Calculated properties

Crystal	Symmetry	System	Functional	Remark	Result	experimental value
LiF	Fm-3m	-	LAK	-	calculated bandgap energy 10.25 eV	band gap = 14.2 eV (single crystal, direct)
AgAsSe2	R-3m	geometry: r2SCAN	HSE06 with spin-orbit coupling	-	calculated smallest direct gap 1.21 eV	AgAsSe2 (rocksalt (B1), Fm-3m): band gap = 0.9 eV
Ni2Mo3O8	P63mc	-	MS2	-	average volume per atom 10.8 Å^3/atom	-
CeCu2Si2	I4/mmm	-	vdW-DF-cx	-	bulk modulus 125 GPa	bulk modulus = 112 GPa (powder, synchrotron X-ray equation of state in a diamond-anvil cell)
Tl3TaS4	I-43m	-	r2SCAN	-	cohesive energy E_coh 4.07 eV atom⁻¹	-
BaFe12O19	P63/mmc	-	r²SCAN+D4	-	magnetization M 0.62 Bohr magnetons per atom	saturation moment per atom = 0.625 μB (M-type hexaferrite, low temperature)
berthierite (FeSb2S4)	Pnma	-	PBE+D3	-	average volume per atom 19.0 Å^3/atom	volume = 21.77 Å³/atom (diffraction)
β-manganese(II) sulfide	F-43m	-	PBE+U	without LO-TO splitting	highest Γ-point phonon frequency 268 cm-1	MnS (rock salt, Fm-3m): highest zone-centre phonon = 185 cm⁻¹ (infrared reflectance)
BaFeSi4O10	P4/ncc	-	HSEsol	-	elastic modulus C33 97.4 GPa; elastic modulus C44 19.2 GPa; elastic modulus C66 48.4 GPa	-
copper iron selenide	P-42m	geometry: r2SCAN	r²SCAN with independent particles and HSE06's gap, where absorption reaches 1 per μm	by direct transitions alone, 0.12 eV above the indirect gap	calculated Eg,opt 1.66 eV	-
EuZnGeS4	Fddd	-	B3LYP	-	spin moment per Eu atom 6.94 Bohr magnetons	-
spinel zinc thiochromite	-	-	PBE	-	orientation-averaged shear modulus G 40.0 GPa; polycrystalline Young's modulus E 104 GPa; isotropic transverse contraction ratio 0.300; elastic modulus C11 132 GPa; elastic modulus C12 64.5 GPa; elastic modulus C13 64.5 GPa	-
orthorhombic potassium sulphate	-	-	r2SCAN	-	heat of formation -2.05 eV atom⁻¹	formation enthalpy = -342.66 kcal/mol, or -2.1227 eV/atom (II, 298 K)
holmium mononitride	Fm-3m	geometry: r2SCAN	HSE06	4f levels left out	calculated smallest direct gap 1.36 eV	HoN (Fm-3m): smallest direct gap = 1.48 eV (film, optical spectroscopy)
orthorhombic perovskite silver niobium oxide	Pbcm	-	PBE+D3	-	heat of formation -1.85 eV atom⁻¹	-
NaVSi2O6 pyroxene	-	-	LDA	-	lattice parameter a 9.614 Å; lattice parameter b 8.599 Å; unit cell dimension c 5.193 Å; β 107.11 degrees	a = 9.634, b = 8.741, c = 5.296 Å (on the paper's own axes)
palladium iodate	Pbca	-	r²SCAN+rVV10	-	cohesive energy E_coh 3.07 eV atom⁻¹	-
barium disilicate	Pnma	-	PBE+D3	-	average volume per atom 15.1 Å^3/atom	volume = 15.05 Å³/atom (diffraction)
cubic gallium antimonide	-	-	HSE06+D3	-	elastic modulus C33 94.8 GPa; elastic modulus C44 48.5 GPa; elastic modulus C66 48.5 GPa	C44 = 43.3 GPa (single crystal, 298 K, adiabatic)
molybdenum tribromide	Pmmn	-	RPBE	it relaxed far from the starting structure	lattice parameter a 6.222 Å; lattice parameter b 14.122 Å; unit cell dimension c 8.178 Å	a = 6.077, b = 11.442, c = 6.605 Å (298 K, diffraction, on the paper's own axes)
alpha-copper indium diselenide	-	-	r²SCAN+rVV10	-	average volume per atom 24.2 Å^3/atom	volume = 24.26 Å³/atom (diffraction)
A15 Nb3Pb	-	-	r²SCANh	-	lattice parameter a 5.340 Å	a = 5.27 Å (Cr3Si type)
L12 CrPt3	-	-	HSEsol	-	lattice parameter a 3.872 Å	a = 3.873 Å (diffraction)
C15 GdFe2	Fd-3m	-	PBEsol	-	average volume per atom 15.0 Å^3/atom	-
bütschliite K2Ca(CO3)2	-	-	BEEF-vdW	-	calculated bandgap energy 4.51 eV	-
cesium manganese tribromide	P63/mmc	-	r²SCAN+D3	-	elastic modulus C33 44.5 GPa; elastic modulus C44 4.2 GPa; elastic modulus C66 10.5 GPa	C33 = 39.3 GPa (single crystal, 298 K, ultrasonic phase comparison), C44 = 2.9 GPa (single crystal, 298 K, ultrasonic phase comparison)
dysprosium orthoferrite	Pnma	-	LDA	4f moments left out	magnetization M 0.20 Bohr magnetons per atom	-
rock-salt HfC	Fm-3m	-	r²SCAN0	-	bulk modulus 253 GPa	bulk modulus = 242 GPa (room-temperature experiment of Brown et al. 1966)
Magnéli phase tetravanadium heptoxide	-	-	HSEsol	-	θ_Debye 711 K	Debye temperature = 729 K
sigma-Ta2Al	-	-	LDA	-	heat of formation -0.24 eV atom⁻¹	formation enthalpy = -34.2 kJ/mol, or -0.118 eV/atom (298 K, Knudsen effusion mass spectrometry)
CdCl2-type CoCl2	R-3m	-	PBEsol+U	of the electrons alone, at long wavelengths, on the crystal relaxed again in that	RI 1.89; birefringence 0.322	refractive index = 1.51 (at 630 nm)
pyrite-type ruthenium(IV) oxide	-	-	PBE+D3	-	lattice parameter a 4.852 Å	a = 4.859 Å (time-of-flight neutron powder diffraction)